DFT results

At the PBEsol level, the WMo(100) surface in Cmmm, orthorhombic (9.4 Å film) shows a DOS within ~0.2 eV of EF of 0.978 states/eV per atom.
At the LDA level, FePdSi4 in R-3m, rhombohedral shows a DOS within ~0.2 eV of EF of 0.406 states/eV per atom.
According to optB88-vdW, the WMoN2(100) surface in Imm2, orthorhombic (7.2 Å film) has a DOS within ~0.2 eV of EF of 0.649 states/eV per atom.
At the LDA level, the RuCuAl4(101) surface in P4/mmm, tetragonal (13.4 Å film) (remark: doubtful) shows a DOS within ~0.2 eV of EF of 0.425 states/eV per atom.
At the RPBE level, the fcc Au(001) surface (6.1 Å film) shows a DOS within ~0.2 eV of EF of 0.304 states/eV per atom.
At the r2SCAN level, the (110) surface of V2CN in P4/mmm (4.1 Å film) shows a DOS within ~0.2 eV of EF of 0.979 states/eV per atom.
At the vdW-DF-cx level, a (11-20)-oriented film of HfSiC2 (about 10 Å thick (on the ordered crystal's own axes), with Ta for the outermost Hf) shows a DOS within ~0.2 eV of EF of 0.221 states/eV per atom.
According to LDA, the CrFeTe2(11-20) surface in P-3m1, trigonal (4.0 Å film) has a DOS within ~0.2 eV of EF of 1.485 states/eV per atom, a spin polarisation near the Fermi level of -39.36 % and a largest on-site spin moment of 2.986 Bohr magnetons.
At the rev-vdW-DF2 level, the (100) surface of ZrTiSi2 in Pmn21 (7.4 Å film) shows a DOS within ~0.2 eV of EF of 0.620 states/eV per atom.
At the WC level, the (11-20) surface of Lu in P63/mmc (10.4 Å film) shows a DOS within ~0.2 eV of EF of 1.836 states/eV per atom.
At the PBEsol level, the (11-20) surface of HfMoN2 in P-6m2 (7.3 Å film) shows a DOS within ~0.2 eV of EF of 0.547 states/eV per atom.
At the PBE level, SnSi2Ge3 in P3m1 (remark: doubtful) shows a DOS within ~0.2 eV of EF of 0.038 states/eV per atom.
At the AM05 level, a (001)-oriented film of AuNiSn (about 12 Å thick, with In for the outermost Sn) (remark: doubtful) shows a DOS within ~0.2 eV of EF of 0.687 states/eV per atom.
At the PBE+D3(BJ) level, a sheet of HfNbS4 in P2/m (2 layers) shows a DOS within ~0.2 eV of EF of 0.411 states/eV per atom.
At the WC level, the CoCu(001) surface in P2/m, monoclinic (6.1 Å film) shows a DOS within ~0.2 eV of EF of 0.999 states/eV per atom, a spin polarisation near the Fermi level of -67.86 % and a largest on-site spin moment of 1.697 Bohr magnetons.
According to PBE, the WSiC2(11-20) surface in P63mc, hexagonal (4.6 Å film) has a DOS within ~0.2 eV of EF of 0.318 states/eV per atom.
At the LDA level, a freestanding sheet of TiSnS4 in C2/m, monoclinic (1 layer) shows a DOS within ~0.2 eV of EF of 0.156 states/eV per atom.
At the PBE level, CoNiGe2 in Pmc21 shows a DOS within ~0.2 eV of EF of 0.363 states/eV per atom.
At the LDA level, Fe2AlB2 MAB phase shows a DOS within ~0.2 eV of EF of 0.423 states/eV per atom, a spin polarisation near the Fermi level of -12.96 % and a largest on-site spin moment of 1.350 Bohr magnetons. When it is measured, the ordered moment is 1.22 μB (for Fe, 5 K, SQUID saturation magnetization per Fe atom).
At the PBE level, the RhCo(11-20) surface in R-3m, rhombohedral (3.9 Å film) shows a DOS within ~0.2 eV of EF of 1.704 states/eV per atom, a spin polarisation near the Fermi level of -26.34 % and a largest on-site spin moment of 2.003 Bohr magnetons.
According to PBEsol, the (100) surface of Ni3Fe in I4/mmm (7.1 Å film) has a DOS within ~0.2 eV of EF of 1.163 states/eV per atom, a spin polarisation near the Fermi level of -66.70 % and a largest on-site spin moment of 3.067 Bohr magnetons.
According to LDA, a sheet of Bi2Pd in I4/mmm (2 layers) has a DOS within ~0.2 eV of EF of 0.477 states/eV per atom.
At the r2SCAN level, the PtPdGeSi(100) surface in Pmn21, orthorhombic (7.2 Å film) shows a DOS within ~0.2 eV of EF of 0.372 states/eV per atom.
According to revPBE, a (100) film of TiSi (about 11 Å thick, with Nb for the outermost Ti) has a DOS within ~0.2 eV of EF of 0.600 states/eV per atom.